DFT results

| formula | symmetry | case | method | remark | calculated band gap [eV] | experiment |
|---|---|---|---|---|---|---|
| NaO3 | Imm2 | - | HSE06 | - | 0.00 | - |
| Pb2Fe2OS2F2 | I4/mmm | -3% biaxial strain in the (001) plane, other dimensions held | HSE06 | doubtful | 1.25 | - |
| NdIrSi3 | I4mm | on the lattice of NdCoSi3 | r²SCAN | - | 0.00 | - |
| Ti2C | Cmcm | - | OFR2 | - | 0.00 | - |
| CuC2N2S2 | P-1 | - | GW (G0W0 from r2SCAN) | - | 2.07 | optical gap 1.3 eV (give or take 0.1, at an unstated temperature, by diffuse reflectance, on a powder) |
| ordered Cd0.75Hg0.25S0.5Se0.5 | P3m1 | - | PBEsol+D3 | doubtful: the gap is so narrow that the bands may be crossed or inverted | 0.05 | - |
| ordered Al0.5Ga1.5Te3 | P1 | - | r²SCAN | - | 0.61 | - |
| AuV2 | C2/m | - | HSE06 | - | 0.00 | - |
| Al2ZnAgY | I4mm | - | r²SCAN | - | 0.00 | - |
| Al2GaBN4 | I-42m | at p = 9 GPa | mBJ | - | 4.57 | - |
| Ga4P3Sb | I-42m | on the lattice of In4P3Sb | rev-vdW-DF2 | - | 0.00 | - |
| GaRhS | Pmn2_1 | uniaxial strain ∥ [010]: -1% | r²SCAN | - | 0.43 | - |
| gamma-P3N5 | - | at p = 16 GPa | LDA | - | 2.70 | P3N5 (amorphous): optical gap 5.1 eV (film, approximate value) |
| ordered MgS0.6Se0.2Te0.2 | Imm2 | - | CAM-B3LYP | - | 5.29 | - |
| HgCd2STe2 | C2 | - | TASK | - | 0.84 | - |
| MgGe2 | R-3m | in the MgSi2 lattice | vdW-DF2 | - | 0.00 | - |
| HfV2C3 | P-3m1 | - | HSE06 | - | 0.00 | - |
| BiAgO2 | C2/m | - | PBEsol0 | - | 3.13 | - |
| HfIr3 | Pm-3m | - | HSEsol | - | 0.00 | - |
| NbHfTa2C2 | P-1 | - | r²SCAN | - | 0.00 | - |
| ordered InPSTe2.5Se0.5 | P1 | uniaxial strain ∥ [010]: +1% | HSE06 | - | 1.44 | - |
| SnSrK2Te4 | I-42m | uniaxial strain ∥ [100]: +0.75% | GLLB-SC | - | 2.00 | - |
| FeLiI4 | I-4 | - | PBEsol | not the ground state | 0.33 | - |
| Ga4NAs3 | Pmm2 | - | HSE06 | - | 0.00 | - |
| Al6AgCuNi4 | C2/m | in the Ti4CuAgAl6 lattice | PBEsol | - | 0.00 | - |
| ordered Sr0.5Ca0.5PbO3 | Pmc2_1 | - | HSE06 | - | 1.56 | - |
| AuAg2Na3C6 | C2/m | - | r²SCAN | - | 1.23 | - |
| CoPtO2 | R-3m | - | BEEF-vdW | - | 0.00 | band gap 0 eV (delafossite 3R, metallic, no gap) |
| Pt2TiS3Se3 | P3m1 | in the HfPt2S3Se3 lattice | HISS | - | 0.84 | - |
| B3 BeTe | - | biaxially strained by -1.2% in the (110) plane | vdW-DF3-opt1 | - | 1.74 | unstrained BeTe (F-43m): band gap 2.8 eV |
| Al2ZnTa | I-4m2 | in the WZnAl2 lattice | LDA+SOC | - | 0.00 | - |
| ordered In0.4Ga0.4Al0.2As0.4Sb0.6 | Cm | - | LDA | doubtful: the gap is so narrow that the bands may be crossed or inverted | 0.10 | - |